Computed values

At the HSE03 level, rhombohedral ordered In0.2Ga0.6Al0.2P (space group R3m) (ε_biax = +2.25% in the (0001) plane, all other strains zero) shows a calculated E_gap of 1.67 eV.
According to PBE+D3, HgO (space group P3221) has a mean atomic volume of 16.0 A^3/atom. In the lab, HgO (Imm2) shows a volume of 16.13 Å³/atom (diffraction).
According to PET-MAD-S 1.6+D3(BJ) (machine-learned potential), orthorhombic ordered Hf0.25Zr0.75O2 (space group Pmm2) (ε_biax = +1.6% in the (100) plane, all other strains zero) has a minimum optical phonon frequency ω_min at the Γ point (imaginary modes negative) of -50.96 1/cm.
At the RPBE level, trigonal ordered Si2.5Ge0.5C2 (space group P3m1) shows a calculated E_gap of 0.00 eV.
At the PBE0@PBE level, monoclinic AuAlSSe (space group Cc) shows a calculated minimum direct energy gap of 3.415 eV.
At the GFN1-xTB (tight binding) level, SiSn (space group P3m1) shows a mean atomic volume of 27.0 A^3/atom.
According to LDA, AuInO2 (space group P4/mmm) has a calculated E_gap of 0.00 eV.
According to MACE-MPA-0+D3(BJ) (machine-learned potential), TiSi2O6 (space group C2) (+1.5% biaxial strain in the (001) plane) has a strain energy per atom of 1.410 meV per atom and an average of the two in-plane principal stresses (tension taken as positive) of 1.022 GPa.
At the HSE06 level, rhombohedral Na3H6TaO7 (space group R3) shows a calculated E_gap of 5.93 eV.
At the PBEsol level, hexagonal CoCuIn2 (space group P-6m2) (under 12 GPa pressure) shows an average DOS within approximately ±0.2 eV of the Fermi level of 0.635 states/eV per atom, a spin polarization around the Fermi energy of -32.27 % and a max. atomic spin moment m_s of 0.570 μB.
At the PBEsol level, cubic scandium dodecaboride (ScB12) (space group Fm-3m) shows a formation energy per atom of -0.22 eV per atom.
According to PBEsol, La2Se2HI (space group Pmm2) (-1% biaxial strain in the (100) plane) has a mean atomic volume of 26.0 A^3/atom.
According to PBEsol, rhombohedral SbAlNP (space group R3m) (in the GaAlNP lattice) has an average DOS within approximately ±0.2 eV of the Fermi level of 0.292 states/eV per atom and a mean Fermi velocity ⟨v_F⟩ of 6.066 10⁵ m/s.
According to PBEsol, orthorhombic ordered BaZr0.5Ti0.5O3 (space group Pmm2) has a calculated density of 6.162 g/cm³, a mean NN distance of 2.134 Å, a lattice parameter a of 4.093 Å, a b-axis lattice constant of 8.091 Å, a c-axis lattice parameter of 4.148 Å and an average Ba-site bond length (8 nearest neighbors) of 2.858 Å.
At the PET-OMAD-S (machine-learned potential) level, HfGeSiN4 (space group Cm) shows a mean atomic volume of 10.6 A^3/atom.
At the SevenNet-l3i5+D3(BJ) (machine-learned potential) level, hexagonal ordered In0.5Ga0.5S (space group P63mc) (remark: without LO-TO splitting) shows a highest-frequency Γ mode without LO–TO splitting of 316 1/cm.